Within PBEsol, SrC$_2$N$_2$Se$_2$ (space group C2/c) (-3.6% uniaxial strain along [001], other dimensions held) is found to have a calculated direct gap E$_g$,dir of 3.092 eV.
Within PBE, tetragonal ZnP$_2$ is found to have a calculated direct gap E$_g$,dir of 1.562 eV. Experiment gives ZnP2 (P43212) a smallest direct gap of 2.46 eV (optical spectra).